Computed values

Task: estimate the r2SCAN result for BaCu3O4 [Cmmm] (+1% (010) biaxial strain).
Answer: maximum atom-resolved spin moment 0.568 Bohr magnetons, elastic strain energy 1.650 meV/atom and mean in-plane stress (negative in compression) 1.732 GPa

Task: estimate the rVV10 result for ordered TiW0.5Mo0.5SSe3 [Pmm2].
Answer: volume per atom 21.3 Å³/atom

Task: estimate the PBEsol result for IrCuAl2 [Cmme] (remark: doubtful).
Answer: intrinsic resistivity at 300 K 26.3 micro-ohm cm

Task: estimate the LDA result for ordered Hf0.5Ti1.5Zn [P4mm].
Answer: electronic density of states near the Fermi level (within about 0.2 eV) 1.024 states/eV per atom

Q: What does PBEsol give for CoGa2Se4 [I-42m] (-0.75% (001) biaxial strain)?
A: The net magnetization is 0.00 μB per atom.

Task: estimate the evGW0@r²SCAN result for CdGaAlSe3Te [P1].
Answer: calculated E_gap 2.95 eV

Q: What does MACE-MPA-0 (machine-learned potential) give for Cu2GeS2Se [Imm2] (-0.5% biaxial strain in the (001) plane)?
A: The elastic strain energy is 0.231 meV/atom and the mean in-plane stress (negative in compression) is -0.374 GPa.

In the lab, unstrained NbCr2 (Fd-3m) shows a volume of 14.13 Å³/atom (diffraction).
Q: What does LAK give for C15 NbCr2 (ε_[001] = +1.6%, uniaxial)?
A: The volume per atom is 14.3 Å³/atom.